Calculated properties

In6SSe2Te6, sheet, on the lattice of Sb6SSe2Te6 by PBE (remark: doubtful) -> WF 5.3 eV
Sn2Pb2Se3S [I4/mmm], at 1 GPa by PBE -> atomic volume 28 Å³ per atom
HfMoN2 [P-3m1] by PBE -> softest optical mode frequency at q = 0 (negative if unstable) 148.8 cm⁻¹
Co2OTe [P2_1/m] by PBE -> a-axis length 5.707 Å, lattice constant b 3.413 Å, c 6.009 Å, mass per unit volume 7.779 g cm⁻³, mean nearest-neighbour distance 2.201 Å, conventional unit cell angle β 107.5 degrees
IrPd [R-3m], -2.4% equibiaxial strain in (0001) by PW91 -> electronic density of states near the Fermi level (within about 0.2 eV) 1.253 states/eV per atom, average Fermi velocity 4.038 10⁵ m/s
CrTiC2 [R-3m] by PBEsol -> softest optical mode frequency at q = 0 (negative if unstable) 177.7 cm⁻¹
Ga3AlP2As2 [Cm] by PBEsol -> a-axis length 13.03 Å, lattice constant b 3.927 Å, c 6.800 Å, mass per unit volume 4.340 g cm⁻³, mean nearest-neighbour distance 2.382 Å, conventional unit cell angle β 100.0 degrees
tetragonal perovskite TiBaO3 by PBE -> a-axis length 3.997 Å, c 4.203 Å, mass per unit volume 5.767 g cm⁻³, mean nearest-neighbour distance 2.094 Å; vs measured: a = 3.992, c = 4.036 Å (ferroelectric tetragonal perovskite, 300 K), density 6.02 g/cm³ (tetragonal, calculated from crystal structure)